First-principles data

ordered LiTa0.5Nb0.5O3 (R3), +1.6% biaxial strain in the (0001) plane | PBEsol | mean atomic volume: 10.7 Å³/atom
wurtzite BP (P63mc) | r2SCAN | mean atomic volume: 11.7 Å³/atom; vs experiment: BP (F-43m): volume 11.68 Å³/atom (diffraction)
TaVS5 (I4mm) | PET-OMAD-S (machine-learned potential) | mean atomic volume: 30.8 Å³/atom
ordered Cd0.125Hg0.875S0.75Te0.25 (P3m1) | PBEsol | mean atomic volume: 27.5 Å³/atom
SnSi2 (P3m1) | LAK | mean atomic volume: 25.5 Å³/atom
lithium aluminium oxide (P3m1) | PBE | mean atomic volume: 10.3 Å³/atom; vs experiment: LiAlO2 (P41212): volume 10.52 Å³/atom (diffraction)
Ti7Cr2Ni9 (P-3) | PBE | mean atomic volume: 13.1 Å³/atom
Mn3PtN (R-3m), +3% biaxial strain in the (10-10) plane | PBEsol | mean atomic volume: 11.3 Å³/atom; vs experiment: unstrained Mn3PtN (Pm-3m): volume 12.53 Å³/atom (diffraction)
Lu-123 (LuBa2Cu3O7) | PBEsol | mean atomic volume: 12.8 Å³/atom
elemental ruthenium (Im-3m) | PBEsol | mean atomic volume: 13.7 Å³/atom; vs experiment: Ru (P63/mmc): volume 13.57 Å³/atom (diffraction)
rock-salt CsBr (Fm-3m) | WC | mean atomic volume: 46.3 Å³/atom
ordered W0.5Mo0.5N (Pmm2), +4.5% biaxial strain in the (010) plane | PET-OMat-S (machine-learned potential) | mean atomic volume: 10.8 Å³/atom
α-caesium chloride (Pm-3m), +1.5% biaxial strain in the (001) plane | PBE | mean atomic volume: 38.0 Å³/atom; vs experiment: unstrained CsCl (Pm-3m): volume 35.04 Å³/atom (diffraction)
NbMoSe2S2 (P3m1), P3m1 order with 40% unlike pairs | PBE+D3(BJ) | mean atomic volume: 19.1 Å³/atom
K2BaGeO4 (I-4) | PET-OMat-S (machine-learned potential) | mean atomic volume: 21.0 Å³/atom
Co2GaO4 (I41/amd) | PBE+U | mean atomic volume: 10.5 Å³/atom
metallic silver (Fm-3m) | SevenNet-0 (machine-learned potential) | mean atomic volume: 18.1 Å³/atom; vs experiment: volume 17.06 Å³/atom (diffraction)
KNbH3 (Pm-3m), +2% biaxial strain in the (111) plane | PET-OMAD-S (machine-learned potential) | mean atomic volume: 12.4 Å³/atom
Al3Pt (Pm-3m) | MACE-MPA-0 (machine-learned potential) | mean atomic volume: 14.8 Å³/atom
IrNi3Si8 (P4/mmm) | LDA | mean atomic volume: 13.3 Å³/atom
WSTe (P-3m1) | PBE+D3(BJ) | mean atomic volume: 20.7 Å³/atom
ordered PbTi0.5Hf0.5O3 (P4/mmm) | PBEsol | mean atomic volume: 13.0 Å³/atom
Cs (Im-3m), -2.4% uniaxial strain along [001] | r2SCAN | mean atomic volume: 122.7 Å³/atom; vs experiment: unstrained Cs (Im-3m): volume 110.45 Å³/atom (5 K, diffraction)
RuPdNiSi6 (P3m1) | r²SCAN+rVV10 | mean atomic volume: 14.5 Å³/atom